DFT results

When HfNb2MoO6 (R3) is calculated with r²SCAN+D3(BJ) (remark: doubtful: it includes the strain energy of another functional's geometry), the formation energy is -2.4 eV/atom.

We ran DFT (r2SCAN) on tetragonal Li2CdSnTe4 (I-42m, #121) and found that its volume is 33 Å³/atom.

We ran DFT (r2SCAN) on monoclinic ordered Zn0.75Cd0.25S0.25Te0.75 (Cm, #8) and found that its mean distance from Zn to its 4 nearest neighbours is 2.581 Å and its mean distance from Cd to its 4 nearest neighbours is 2.748 Å.

We ran DFT (LDA) on rhombohedral Sc2Co3Ga (R-3m, #166) (+1% axial strain in the [1-100] direction) and found that its density of states within about 0.2 eV of the Fermi level is 1.104 states/eV per atom, its energy relative to the unstrained cell is 0.609 meV/atom and its uniaxial stress, positive in tension is 1.959 GPa.

When trigonal Ta5Mo (P-3m1, #164) is calculated with DFT (r2SCAN), the volume is 18 Å³/atom.

When monoclinic Cu2Au2SnPbO4 (C2, #5) is calculated with HISS+SOC, the computed band gap is 1.7 eV.

When trigonal ordered LiSe0.75S0.25 (P3m1, #156) is calculated with PBE0, the volume is 19 Å³/atom.

We ran hybrid DFT (HSE06) on orthorhombic ordered ErP0.25Sb0.75 (Cmmm, #65) and found that its computed band gap is 0.0 eV.

When rhombohedral ordered Cd0.5Hg0.5O (R-3m, #166) is calculated with DFT (r2SCAN), the volume is 16 Å³/atom. Measurements on Cd0.5Hg0.5O (C2/m) find a volume of 15.04 Å³/atom (diffraction).

We ran DFT-PBEsol on monoclinic sodium triniobate (C2/c, #15) and found that its electron effective mass is 1.39 m_e.

We ran DFT (r2SCAN) on monoclinic FeNi2Te4 (C2/m, #12) (remark: without LO-TO splitting) and found that its highest zone-center phonon is 209 cm-1.

When tetragonal CaPdAlSi2 (I-4m2, #119) is calculated with SevenNet-0 (machine-learned potential) (remark: without LO-TO splitting), the highest zone-center phonon is 370 cm-1.

When tetragonal ordered Mg0.5Zn0.5GeAs2 (I-4, #82) (with the lattice vectors of MgZnSi2As4) is calculated with hybrid DFT (HSE06), the computed smallest direct gap is 1.387 eV.

We ran RPA@PBEsol on trigonal MnSeF (P3m1, #156) (remark: doubtful: it includes the strain energy of another functional's geometry) and found that its formation energy is -1.4 eV/atom.

When tetragonal Au4Al3 (I4/mmm, #139) (+1.8% shear, axes [110] and [001]) is calculated with DFT (r2SCAN) (remark: without LO-TO splitting), the highest zone-center phonon is 349 cm-1.

When orthorhombic Ca3Mg3Ge2O2 (Fmm2, #42) is calculated with DFT (r2SCAN), the density of states within about 0.4 eV of the Fermi level is 0.074 states/eV per atom, the highest zone-centre vibration of the computed cell is 446.5 cm⁻¹ and the energy of mixing from Ca3GeO and Mg3GeO in the Imma structure is 25.62 meV/atom.